Al1 Au1 Se2 in C2/c, #15 by DFT-r2SCAN => computed band-gap energy 1.16 eV
Li2NbSbO6 in R-3 by r2SCANh => computed band-gap energy 4.32 eV
Sr4GeS5 in I4/mmm by DD-RSH-CAM => computed band-gap energy 2.03 eV
Hf1 Pt4 Se9 Te1 in P3m1, #156 by HSE06+D3(BJ) => computed band-gap energy 0.00 eV
K1 Mg4 Sb3 in R3̄m, #166, (0001) plane strained biaxially by +2% by LAK => computed band-gap energy 1.05 eV
Ag1 As1 Cu2 O4 in Pmn2₁, #31 by DFT-HSE06 => computed band-gap energy 0.59 eV
Ca1 F1 H1 O1 in R3m, #160, (0001) plane strained biaxially by -0.8% by DFT-HSE06 => computed band-gap energy 6.75 eV
Al2 As2 Cd1 O2 Zn1 in P2₁, #4 by GW (G0W0 from r2SCAN) => computed band-gap energy 1.37 eV
Hg1 S2 Te3 Zn4 in P1, #1 by DFT (LDA) => computed band-gap energy 0.75 eV
C2 Ge2 Mo3 Ti1 in P3m1, #156 by HSE03 => computed band-gap energy 0.00 eV
barium disulfide (BaS₂) in I4/mcm, #140, (001) plane strained biaxially by +1.5% by DFT-PBEsol => computed band-gap energy 1.31 eV; vs experiment: BaS2 (C2/c): band gap = 2.72 eV (nanostructure, diffuse reflectance)
Ac2 Br2 S1 Se1 in P4̄m2, #115, (001) plane strained biaxially by +0.5% by DFT-HSE06 => computed band-gap energy 3.85 eV
ZrO2 in Pca21, +0.5% biaxial strain in the (010) plane by DFT-HSE06 => computed band-gap energy 5.48 eV; vs experiment: unstrained ZrO2 (phase not stated): band gap = 5.6 eV
NiAu2CuSn2 in Immm, +2.25% uniaxial strain along [001] by OFR2 => computed band-gap energy 0.00 eV
Fr1 I2 K2 O1 Rb1 in I4mm, #107 by DFT-HSE06 => computed band-gap energy 2.37 eV
indium oxyfluoride (InOF) in P2₁/c, #14, with the lattice vectors of ScOF by DD-RSH-CAM+SOC => computed band-gap energy 4.72 eV
C2 Hf1 N2 Ta3 in P3m1, #156 by DFT-HSE06 => computed band-gap energy 0.00 eV
cubic Laves phase ZrCo₂, +1.6% strain along the [001] axis, no transverse cell relaxation by MS2 => computed band-gap energy 0.00 eV
Al2 Be1 P4 Si1 in I4̄2m, #121 by DFT-HSE06 => computed band-gap energy 2.03 eV
Al4 Ga3 La1 in P4/mmm, #123 by DFT-HSE06 => computed band-gap energy 0.00 eV
Al6 Ga3 Hf2 Zr1 in Fmmm, #69, external pressure of 2 GPa by HISS+SOC => computed band-gap energy 0.00 eV
Cd3 O4 Zn1 in R3m, #160 by rMS-RPBEl => computed band-gap energy 0.00 eV; vs experiment: Cd3 O4 Zn1 (alloy, Fm-3m): optical gap = 2.8 eV
Al1 Fe1 O6 Sr2 in Fm3̄m, #225 by DFT-HSE06 (remark: not the ground state) => computed band-gap energy 0.57 eV
magnesium boron nitride (Mg₃BN₃) in P4/mmm, #123, -2.4% uniaxial deformation along [001] by MS0 => computed band-gap energy 0.41 eV
LaSbO4 in Cmmm by DFT-HSE06 => computed band-gap energy 2.63 eV
Ba2 C4 Ca1 Cd1 O12 in Pm, #6 by DFT-HSE06 => computed band-gap energy 5.48 eV
Ge1 N4 Sc2 Zn1 in I4̄, #82, (110) plane strained biaxially by +0.8% by r2SCAN+D3(BJ)-ATM => computed band-gap energy 3.11 eV
BaCaZnBi2 in Cmc21, +1.5% biaxial strain in the (001) plane by HSE12 => computed band-gap energy 0.54 eV
PbZnSe2 in Pmn21 by evGW@r2SCAN => computed band-gap energy 1.97 eV
Au3 Ca6 Pd2 Sb1 in Immm, #71 by r2SCAN+D3(BJ) => computed band-gap energy 0.00 eV
Lu2 Nb1 O8 Ta1 in P2, #3 by DD-RSH-CAM => computed band-gap energy 6.41 eV
K2 Na2 O1 Se1 in P4mm, #99 by LAK => computed band-gap energy 2.44 eV